Calculations on sodium titanium disulfide (NaTiS$_2$) in P$\bar{3}$m1, trigonal (pressurized to 5 GPa) with SCAN+rVV10 yield an atomic volume of 17 Å3/atom. When NaTiS2 (R-3m) at ambient pressure is measured, the volume is 17.87 Å³/atom (diffraction). With PET-OMat-S (machine-learned potential), we obtain for Mn$_2$PtPdNi$_2$ in P4/mmm, tetragonal (remark: without LO-TO splitting) a top zone-centre optical mode of 241 1/cm. Calculations on Na$_2$GaH$_5$ in P4/mmm, tetragonal with DFT-HSE06 yield a calculated direct band gap of 1.691 eV and a reciprocal of the direction-averaged inverse hole effective mass of 0.731 m_0. Calculations on CoCuSb in F$\bar{4}$3m, cubic with PBEsol+DMFT yield a largest local d moment surviving at long times in the paramagnet of 0.484 μB, a largest instantaneous d-shell magnetic moment of 1.477 μB and a mass enhancement m*/m of 1.725. With DFT-r2SCAN, we obtain for PbSi$_5$C$_3$Ge$_3$ in P3m1, trigonal a unit-cell parameter a of 3.276 Å, a cell length c of 20.70 Å, a volumetric mass density of 5.192 g/cm³ and a mean nearest-neighbor separation of 2.113 Å. With MVS, we obtain for Fe$_4$PtNi in Cmmm, orthorhombic a density of electronic states g(E) within roughly 0.2 eV on either side of the Fermi level of 0.850 states/eV per atom, a spin polarisation of the electronic states near the Fermi level of -68.53 % and a maximum atom-resolved spin moment of 2.946 μB. Calculations on ordered Cs$_{1.5}$K$_{1.5}$Sb in R$\bar{3}$m, rhombohedral with DFT-r2SCAN yield an atomic volume of 58 Å3/atom. With PET-MAD-S 1.6 (machine-learned potential), we obtain for CsIF$_2$ in R$\bar{3}$m, rhombohedral (remark: without LO-TO splitting) a top zone-centre optical mode of 476 1/cm. Calculations on BaCuAg$_2$In in I4mm, tetragonal (uniaxially strained by -3% along [001]) with BEEF-vdW yield a density of electronic states g(E) within roughly 0.2 eV on either side of the Fermi level of 0.424 states/eV per atom. With rSCAN, we obtain for ordered Mg$_{0.5}$Zn$_{0.5}$O in P3m1, trigonal (uniaxially strained by -3% along [11$\bar{2}$0]) a calculated direct band gap of 2.272 eV. When Mg0.5Zn0.5O (alloy, P63mc) is measured, the band gap is 4.5 eV (film). With MACE-MPA-0+D3(BJ) (machine-learned potential), we obtain for krypton (Kr) in Fm$\bar{3}$m, cubic (+3% (111) biaxial strain, out-of-plane dimension fixed) an E(ε) − E(0) of 1.405 meV/atom and a mean in-plane stress (negative in compression) of 0.134 GPa. With SOGGA11, we obtain for Ca$_3$Ga$_4$Al$_2$ in C2/m, monoclinic an atomic volume of 24 Å3/atom.